DFT results

At the PBE level, MnFe2PdNi8 [P4mm] shows a magnetization M of 1.20 μB/atom.
At the PBEsol level, Fe5CoNi2B8 [Pm] shows a magnetization M of 0.23 μB/atom.
At the PBE level, RuFeNiAl [F-43m] (+0.8% uniaxial strain along [111]) shows a magnetization M of 1.03 μB/atom.
According to PBE+U, RbMn3TaO9 [P-6c2] has a magnetization M of 0.64 μB/atom.
At the LDA level, VTaO4 [Cmmm] (+0.5% biaxial strain in the (100) plane) shows a magnetization M of 0.33 μB/atom.
At the vdW-DF-cx level, RuCo5Ni [Cm] (uniaxial [010] strain of +2.4%) shows a magnetization M of 1.17 μB/atom.
At the PBEsol+U level, CaCoSi2O6 pyroxene (uniaxial [010] strain of +2%) shows a magnetization M of 0.30 μB/atom.
According to PBEsol, HgMnF4 [P-43m] has a magnetization M of 0.00 μB/atom.
According to PBE+U, Rb6V2O7 [P21/c] has a magnetization M of 0.00 μB/atom.
According to r2SCAN, Pb3Cr2O7 [Cmc21] has a magnetization M of 0.00 μB/atom.
At the PBEsol level, MnS [Fm-3m] (remark: not the ground state) shows a magnetization M of 2.08 μB/atom.
According to PBEsol, Ni2Pd [P-6m2] has a magnetization M of 0.54 μB/atom.
According to PBE+D3(BJ), Sr3Co2O5Cl2 [I4/mmm] (-0.75% uniaxial strain along [110]) (remark: doubtful) has a magnetization M of 0.25 μB/atom.
According to r2SCAN, cubic perovskite KNiF3 [Pm-3m] (+0.75% biaxial strain in the (001) plane) (remark: not the ground state) has a magnetization M of 0.40 μB/atom.
At the PBE level, Mn4Ga5Sn [P4/m] shows a magnetization M of 0.00 μB/atom.
At the PBE level, lithium iron(II) phosphate (LiFePO4) [I-4] (antiferromagnetic order between adjacent (001) planes) shows a magnetization M of 0.00 μB/atom. Experiment gives LiFePO4 (orthorhombic olivine, Pnma) a saturation moment per atom of 0.6286 μB (single crystal, in a saturating field, 5 K, pulsed-field magnetization).
At the LDA level, W2NiAl5 [P4/mmm] shows a magnetization M of 0.00 μB/atom.
At the r2SCAN level, vanadium(IV) oxide (VO2) [Fm-3m] (at p = 6 GPa) shows a magnetization M of 0.33 μB/atom.
At the PBEsol level, MoTiTe4 [P4/mmm] (+1.5% biaxial strain in the (001) plane) shows a magnetization M of 0.41 μB/atom.
At the PBE level, La2FeGaO6 [R-3] (on the lattice of La2FeAlO6) shows a magnetization M of 0.27 μB/atom.
At the optB88-vdW level, TiCrB3 [Cmcm] (lattice parameters set to TiMoB3 values) shows a magnetization M of 0.24 μB/atom.
According to PBEsol, Co2CuAl2 [R-3m] has a magnetization M of 0.42 μB/atom.
At the RPBE level, B2 MnZn (-0.8% (001) biaxial strain) shows a magnetization M of 0.00 μB/atom.
At the r2SCAN level, NaCrSnO4 [Imma] shows a magnetization M of 0.00 μB/atom.
According to PBEsol, L21 ZnCo2Ge has a magnetization M of 0.05 μB/atom.
At the PBEsol level, CrTiNbN3 [P-3m1] (ordered, space group P-3m1, 0% unlike pairs) shows a magnetization M of 0.35 μB/atom.
At the PBEsol level, copper cobalt tin sulphide (Cu2CoSnS4) [Fmm2] (+2% (001) biaxial strain) shows a magnetization M of 0.00 μB/atom.
According to PBE, a sheet of MnBi2Te4 (+6% biaxial strain in its plane) has a magnetization M of 0.71 μB/atom.
At the PBEsol level, Heusler FeCo2Ge [Fm-3m] shows a magnetization M of 1.31 μB/atom. In experiments on it, the saturation moment per atom is 1.385 μB (full-Heusler).
At the r2SCAN level, Co [Fm-3m] shows a magnetization M of 1.84 μB/atom. Experimentally, Co (Fm-3m) has a saturation moment per atom of 1.7 μB (fcc, bulk phase value).
At the PBEsol level, chromium(III) vanadate (CrVO4) [Cmmm] (uniaxial [001] strain of -2%) shows a magnetization M of 0.50 μB/atom.
At the r2SCAN level, CrFeTeO6 [P42nm] shows a magnetization M of 0.22 μB/atom.